Calculated properties

InAl3P4 (space group P-43m), holes by r2SCAN+SOC → highest power factor over relaxation time (300 K) 21 ×10¹⁰ W/(m K² s), highest power factor over relaxation time (600 K) 60 ×10¹⁰ W/(m K² s), highest power factor over relaxation time (900 K) 100 ×10¹⁰ W/(m K² s)
Sc2CF2 (space group P-3m1, trigonal) by r2SCAN and r2SCAN+rVV10 → highest polar longitudinal frequency 704 cm-1
In2Te3 (space group I41md, tetragonal) by r2SCAN+rVV10 → formation energy -0.38 eV per atom; vs measured: In2Te3 (F-43m): formation enthalpy -191.7 kJ/mol
InGeNbO6 (space group P42nm), at 300 K by DFT (r2SCAN) → frequency below which heat is carried in 100 nm grains (50%) 107 cm-1, frequency below which heat is carried in 100 nm grains (90%) 245 cm-1
MgZnSe2 (space group P-4m2) by r2SCAN and r2SCAN+rVV10 → electronic permittivity 5.22, ionic permittivity 2.74, refractive index 2.28, birefringence 0.031, reflectance below the gap 0.153, electronic polarisability 13.5 Å³ per formula unit
NiTaO4 (space group I41md, tetragonal), temperature: 300 K by r2SCAN+U → frequency below which heat is carried (50%) 66 cm-1, frequency below which heat is carried (90%) 228 cm-1
Y3BeCrS7 (space group P63, hexagonal) by DFT (r2SCAN) (remark: without LO-TO splitting) → highest zone-center phonon 542 cm⁻¹
Mg3HgTe4 (space group P-43m) by r2SCAN+rVV10 → mean phonon frequency (Mg) 228 cm-1, mean phonon frequency (Hg) 58 cm-1, mean phonon frequency (Te) 97 cm-1
V2MoO8 (space group C2/m, monoclinic), electron transport by HSE06+SOC → Seebeck coefficient at 600 K (doping 1e+18 per cm³) -476 μV/K, Seebeck coefficient at 600 K (doping 1e+19 per cm³) -279 μV/K, Seebeck coefficient at 600 K (doping 1e+20 per cm³) -91 μV/K
ThMg2 (space group Fd-3m) by DFT (r2SCAN) → highest phonon energy 42 meV
artroeite (PbAl(OH)2F3) by r2SCAN and r2SCAN+rVV10 → electronic permittivity 2.86, ionic permittivity 8.32, refractive index 1.69, birefringence 0.046, reflectance below the gap 0.066, electronic polarisability 8.85 Å³ per formula unit; vs measured: refractive index 1.691 (at 589 nm, greatest principal value, optical mineralogy)
BaPtTeO6 (space group P312, trigonal), temperature: 600 K by DFT (r2SCAN) → frequency below which heat is carried in 100 nm grains (50%) 77 cm-1, frequency below which heat is carried in 100 nm grains (90%) 215 cm-1
KCuF5 (space group Immm, orthorhombic) by DFT (r2SCAN) → volume 13.9 Å³ per atom
cubic double perovskite Ba2YIrO6 by DFT (r2SCAN) → states at Fermi level with spin-orbit coupling 0.26 per eV per atom
FeGaIrO6 (space group P-31c, trigonal) by r2SCAN+U → mean phonon frequency 381 cm-1, Debye temperature of the mean phonon frequency 731 K, widest phonon gap 25 cm-1, zero point energy 70.9 meV/atom, isochoric specific heat at 298 K 0.403 J/(g K)
CsSm2CuSe4 (space group Cmcm, orthorhombic) by r2SCAN+rVV10 → mean on site force constant (Cs) 47 N/m, mean on site force constant (Sm) 109 N/m, mean on site force constant (Cu) 54 N/m, mean on site force constant (Se) 99 N/m